AM05 gives InGaSTe (Pm) (+1.6% biaxial strain in the (001) plane) a theoretical lowest direct band-gap energy E_dir of 1.122 eV. DFT-LDA predicts that FeNbO4 (Cmmm) (alternating spin-up and spin-down (010) planes) has a largest local spin magnetic moment μ_spin of 3.641 μB and a total energy with respect to the ferromagnetically initialised solution of -45.65 meV per Fe atom. PBE+U gives Sr2FeSbO6 (C2/m) a largest local spin magnetic moment μ_spin of 4.290 μB. rev-vdW-DF2 gives Ni3GeO4 (Cm) (+1% uniaxial strain along [001]) a total magnetic moment per atom of 0.5 μ_B/atom. HSE06@PBE gives YSiGeNbS8 (I-4m2) (-3% biaxial strain in the (001) plane, other dimensions held) a theoretical band-gap energy of 1.9 eV. PBE+D3(BJ)+U gives zinc-blende CuCl (initially cubic ZB) an energy difference ΔE with respect to the wurtzite phase of -1.20 meV atom⁻¹. DFT (PBEsol) gives Ba2ZnTeO6 (Fm-3m) (remark: without LO-TO splitting) a highest phonon wavenumber at q = 0 (without LO–TO splitting) of 678 cm-1. PET-MAD-S 1.6 (machine-learned potential) predicts that B2NP (R3m) has a GH of 163.3 GPa, an isotropic Young's modulus in the Voigt–Reuss–Hill (VRH) scheme of 395.3 GPa, an elastic stiffness constant C11 of 388.4 GPa, an elastic stiffness constant C12 of 134.8 GPa, an elastic stiffness constant C13 of 99.88 GPa and an elastic stiffness constant C33 of 631.2 GPa. DFT (r2SCAN) predicts that HfZrSi3 (Cc) (-3.6% (001) biaxial strain, out-of-plane dimension fixed) has an average nearest-neighbor distance of 2.525 Å, a minimum distance from Si to its nearest neighbors of 2.418 Å and a maximum distance from Si to its first-shell neighbors of 3.016 Å. PET-OMat-S (machine-learned potential) predicts that Pb2TeS (P4/mmm) has a GH of 22.64 GPa, an isotropic Young's modulus in the Voigt–Reuss–Hill (VRH) scheme of 58.48 GPa, an elastic stiffness constant C11 of 76.48 GPa, an elastic stiffness constant C12 of 49.14 GPa, an elastic stiffness constant C13 of 15.05 GPa and an elastic stiffness constant C33 of 109.0 GPa. DFT (PBEsol) gives KNaCr2Se4 (C2/m) (alternating spin-up and spin-down (010) planes) a largest local spin magnetic moment μ_spin of 2.693 μB and an energy referenced to the state obtained from a ferromagnetic (FM) initial guess of 50.85 meV per Cr atom. Experimentally, unstrained Cu2O (cuprite, Pn-3m) has a highest zone-centre phonon of 605 cm⁻¹ (single crystal, infrared reflectance with Kramers-Kronig transformation). rigid-ion Morse (force field) gives Cu2O (Pn-3m) (+2.4% biaxial strain in the (111) plane) (remark: without LO-TO splitting) a highest phonon wavenumber at q = 0 (without LO–TO splitting) of 676 cm-1.